Calculated properties

PBEsol+D3 run on rutile-type zinc(II) fluoride, (001) biaxial strain, ε = +3% finished: energy relative to the unstrained structure = 8.106 meV/atom, ⟨σ∥⟩ (tension positive) = 4.238 GPa
PET-OMAD-S (machine-learned potential) run on zinc-blende CdS (F-43m), +1.5% biaxial strain in the (001) plane finished: average volume per atom = 24.9 Å³/atom [lab value: unstrained CdS (F-43m): volume = 24.81 Å³/atom (diffraction)]
r2SCAN meta-GGA run on wurtzite ZnO (P63mc), at 4 GPa finished: computed electronic band gap = 1.27 eV [lab value: ZnO (P63mc) at ambient pressure: band gap = 3.4 eV]
GGA-PBE run on TiRhCoAl (P4mm) finished: formation enthalpy = -0.73 eV per atom
GGA-PBEsol run on Cu3Sn (P63/mmc, #194), at the lattice parameters of Ni3Sn finished: ab-plane electron-phonon resistivity at room temperature = 4.502 μΩ·cm, ρc (phonon-limited, 300 K) = 3.860 μΩ·cm, electron-phonon coupling constant λ = 0.203, electronic mean free path ℓ at room temperature = 21.58 nm [lab value: unstrained Cu3Sn (Cmcm): resistivity = 8.93 μΩ cm (polycrystal, 295 K, van der Pauw); unstrained Cu3Sn (phase not stated): resistivity = 8.9 μΩ cm]
r2SCAN meta-GGA run on B2 RuTi, (110) biaxial strain, ε = +3% finished: average volume per atom = 14.9 Å³/atom [lab value: unstrained RuTi (Pm-3m): volume = 14.47 Å³/atom (diffraction)]
GGA-PBEsol run on hexagonal close-packed elemental ruthenium, at p = 1.5 GPa finished: lattice parameter a = 2.685 angstrom, lattice parameter c = 4.243 angstrom, density ρ = 12.67 g/cm³, average nearest-neighbour interatomic distance = 2.628 angstrom, shortest Ru nearest-neighbour distance = 2.628 angstrom, maximum first-shell bond length around ruthenium = 2.685 angstrom [lab value: Ru (hcp, P63/mmc) at ambient pressure: a = 2.7, c = 4.28 Å (298 K), density = 12.3 g/cm³ (300 K)]
GGA-PBEsol run on ScInN2 (R3m) finished: C33 = 228.2 GPa, C44 = 35.03 GPa, ν (Hill average) = 0.354, longitudinal wave speed cL in a polycrystal = 6.201 km/s, transverse elastic wave velocity in the polycrystal = 2.946 km/s, Debye temperature derived from elastic moduli = 402.4 K
GGA-PBEsol run on WNbC2 (P-6m2), on the lattice of TaNbC2 finished: average nearest-neighbour interatomic distance = 2.236 angstrom, mean distance d_avg of the 6 nearest atoms from the W site = 2.215 angstrom
GGA-PBEsol run on ordered Zr0.5Hf0.5O2 (I41/a, #88) finished: average volume per atom = 10.9 Å³/atom
r2SCAN meta-GGA run on rhombohedral LaAlO3 (R-3c), at 6 GPa finished: computed minimum direct energy gap = 4.398 eV [lab value: LaAlO3 (perovskite, R-3c) at ambient pressure: band gap = 5.6 eV]
RPBE run on NiCuRu (P3m1) finished: computed electronic band gap = 0.00 eV
DFT-LDA run on CaF2 (Fm-3m) finished: ν (Hill average) = 0.298, longitudinal wave speed cL in a polycrystal = 6.937 km/s, transverse elastic wave velocity in the polycrystal = 3.720 km/s, Debye temperature derived from elastic moduli = 531.8 K [lab value: Poisson's ratio = 0.28 (polycrystal, hot forged), longitudinal speed of sound = 6800 m/s, transverse speed of sound = 3.62 km/s (fluorite, isotropic polycrystalline average), Debye temperature = 474 K (fluorite, calorimetric)]
GLLB-SC run on disilicon dinitride oxide (Cmc21, #36), at p = 3 GPa finished: computed electronic band gap = 8.28 eV
PET-OMAD-S (machine-learned potential) run on ordered Mg0.5Zn0.5O (R-3m, #166) finished: lowest zone-center optical phonon frequency (negative if imaginary) = 174.2 1/cm, average κL at room temperature = 9.947 W m-1 K-1, κ_lat ⊥ c at room temperature = 10.52 W m-1 K-1, c-axis κ_lat at room temperature = 8.793 W m-1 K-1, isotropic average of the lattice thermal conductivity tensor at room temperature in the absence of isotopic disorder = 10.18 W m-1 K-1
GGA-PBEsol run on AsCa3Cl3 (Pm-3m, #221) finished: formation enthalpy = -2.04 eV per atom
GGA-PBEsol run on AuGaPdSn (P3m1, #156) finished: ρ0λ averaged over transport directions = 9.692 10⁻¹⁶ Ω m², bulk resistivity × MFP, basal plane = 9.242 10⁻¹⁶ Ω m², ρλ product along [001] = 10.74 10⁻¹⁶ Ω m², ν (Hill average) = 0.433
r2SCAN meta-GGA run on MoRu2 (I4/mmm, #139) finished: lattice parameter a = 2.710 angstrom, lattice parameter c = 11.65 angstrom, density ρ = 11.56 g/cm³, average nearest-neighbour interatomic distance = 2.665 angstrom
r2SCAN meta-GGA run on Al2IrRh (P4/mmm, #123), m/n superlattice, m = 1, n = 1 finished: bulk modulus B = 232 GPa
GGA-PBE run on LaAl2Ge2 (P-3m1), -1% uniaxial strain along [0001] finished: average volume per atom = 23.0 Å³/atom [lab value: unstrained LaAl2Ge2 (P-3m1): volume = 22.43 Å³/atom (diffraction)]
GGA-PBEsol run on dihafnium silicide (I4/mcm, #140) (remark: doubtful) finished: ab-plane electron-phonon resistivity at room temperature = 34.05 μΩ·cm, ρc (phonon-limited, 300 K) = 13.56 μΩ·cm
GGA-PBEsol run on rutile platinic oxide (P42/mnm, #136) finished: density ρ = 11.56 g/cm³, average nearest-neighbour interatomic distance = 1.978 angstrom, lattice parameter a = 4.518 angstrom, lattice parameter c = 3.197 angstrom, mean distance d_avg of the 6 nearest atoms from the Pt site = 1.999 angstrom [lab value: a = 4.485, c = 3.13 Å (powder); PtO2 (P-3m1): density = 10.2 g/cm³]
DFT-LDA run on ThCr2Si2-type Co2Si2Sr finished: average volume per atom = 15.5 Å³/atom
SevenNet-0 (machine-learned potential) run on β-elemental tin (I41/amd, #141) finished: average volume per atom = 28.8 Å³/atom [lab value: volume = 27.06 Å³/atom (298 K, diffraction)]
r2SCAN meta-GGA run on Au3Mg4Rh (Im-3m, #229) finished: density of electronic states g(E) within roughly 0.4 eV on either side of the Fermi level = 0.393 states/eV per atom, enthalpy of mixing ΔH_mix from the Pm-3m end members MgRh and MgAu = -7.724 meV/atom
PET-MAD-S 1.6 (machine-learned potential) run on lithium fluoride (Fm-3m, #225), at p = 6 GPa finished: average volume per atom = 7.5 Å³/atom [lab value: LiF (Fm-3m) at ambient pressure: volume = 8.17 Å³/atom (diffraction)]
r²SCANh run on ordered Na0.5Li0.5Br (P4/mmm, #123) finished: computed electronic band gap = 5.99 eV
MS2 run on ZrTi3C4 (Pm-3m) (remark: doubtful: it includes the strain energy of another functional's geometry) finished: formation enthalpy = -0.82 eV per atom
MACE-MPA-0 (machine-learned potential) run on W2CSi (Pmm2) finished: average volume per atom = 13.3 Å³/atom
DFT-LDA run on B2Ru3Y (P6/mmm, #191) finished: average volume per atom = 12.6 Å³/atom [lab value: volume = 13.13 Å³/atom (diffraction)]
GGA-PBE run on NaCl-type magnesium selenide finished: me* = 0.29 m0
GGA-PBEsol run on alpha-tungsten monocarbide, (10-10) biaxial strain, ε = +2.25% finished: average volume per atom = 10.6 Å³/atom [lab value: unstrained WC (P-6m2): volume = 10.38 Å³/atom (300 K, diffraction)]